DFT results

Calculations on FeZrI6 [P-31c] with r²SCAN+rVV10 yield an atomic volume of 36.7 A^3/atom.
With r²SCAN+rVV10, we obtain for MgBe2Te3 [Cmc21] an atomic volume of 25.7 A^3/atom.
Calculations on Ba16HfTi7Se32 [Cm] with HSEsol yield an atomic volume of 30.7 A^3/atom.
With r2SCAN meta-GGA, we obtain for ZnNi2O3(O2) [C2/m] an atomic volume of 10.6 A^3/atom.
With r2SCAN meta-GGA, we obtain for Sc5Al [Cmmm] an atomic volume of 23.0 A^3/atom.
With r²SCAN+U, we obtain for Zr7SnMo8O32 [I-4] an atomic volume of 10.6 A^3/atom.
Calculations on Zr2CuGa3 [Cm] with r²SCAN+rVV10 yield an atomic volume of 16.6 A^3/atom.
With r2SCAN meta-GGA, we obtain for cadmium carbodiimide [R-3m] an atomic volume of 13.2 A^3/atom. When it is measured, the volume is 13.10 Å³/atom (diffraction).
Calculations on PaMnSi2 [Cmcm] with r²SCAN+rVV10 yield an atomic volume of 16.8 A^3/atom.
Calculations on LiSn2As3 [Cc] with r2SCAN meta-GGA yield an atomic volume of 26.9 A^3/atom.
Calculations on Ge3Se2S [Pnma] with HSE06+D3 yield an atomic volume of 22.6 A^3/atom.
Calculations on Ti4SiC2 [Cmcm] with r²SCAN+rVV10 yield an atomic volume of 12.6 A^3/atom.
Calculations on Zr48CoSi15 [P1] with r2SCAN meta-GGA yield an atomic volume of 20.6 A^3/atom.
Calculations on TiFeBe2 [Fm-3m] with r2SCAN meta-GGA yield an atomic volume of 10.9 A^3/atom.
Calculations on Ag2IrO4 [P2/m] with r2SCAN meta-GGA yield an atomic volume of 16.8 A^3/atom.
With r2SCAN meta-GGA, we obtain for Cu2ZnGeTe2S2 [C2] an atomic volume of 22.5 A^3/atom.
Calculations on alpha-SrSiO3 [C2/c] with r2SCAN meta-GGA yield an atomic volume of 14.9 A^3/atom. Measurements on SrSiO3 (C2/c) find a volume of 14.87 Å³/atom (293 K, diffraction).
With r2SCAN meta-GGA, we obtain for Mg8O7(O2) [R-3m] an atomic volume of 9.5 A^3/atom.
Calculations on NaAg7Al8S16 [I-4] (no spin) with r2SCAN meta-GGA yield an atomic volume of 21.4 A^3/atom.
With r2SCAN meta-GGA, we obtain for TlLaP2S6 [P21/c] an atomic volume of 24.9 A^3/atom.
With r2SCAN meta-GGA, we obtain for Ba3InN [Pm-3m] (no spin) an atomic volume of 34.7 A^3/atom.
Calculations on GeAsSe [Pnna] with r²SCAN+rVV10 yield an atomic volume of 25.7 A^3/atom. Experimentally, it has a volume of 24.94 Å³/atom (diffraction).
Calculations on Ag32Zr7TiSe32 [I-42m] with HSEsol yield an atomic volume of 25.1 A^3/atom.
With r2SCAN meta-GGA, we obtain for Y2CS [P63/mmc] an atomic volume of 19.2 A^3/atom.
Calculations on Rb2Sn2Te3 [P21/c] with r²SCAN+rVV10 yield an atomic volume of 39.4 A^3/atom.
With r2SCAN meta-GGA, we obtain for Pt5TlAs [P4/mmm] an atomic volume of 16.8 A^3/atom.
Calculations on Mn3Al5 [P4/mmm] (no spin) with r2SCAN meta-GGA yield an atomic volume of 12.7 A^3/atom.
With PBE0, we obtain for LaAg(CO3)2 [Pmc2_1] an atomic volume of 12.6 A^3/atom.
With HSE06+D3, we obtain for Li2PbGeS4 [I-42m] an atomic volume of 19.7 A^3/atom.
Calculations on MgHgO2 [R-3m] with HSE06 hybrid DFT yield an atomic volume of 13.4 A^3/atom.
With r2SCAN meta-GGA, we obtain for Cd2GeSiN4 [I-4] an atomic volume of 12.4 A^3/atom.
Calculations on MnIn15Te8S16 [Cm] with DFT (PBEsol) yield an atomic volume of 30.7 A^3/atom.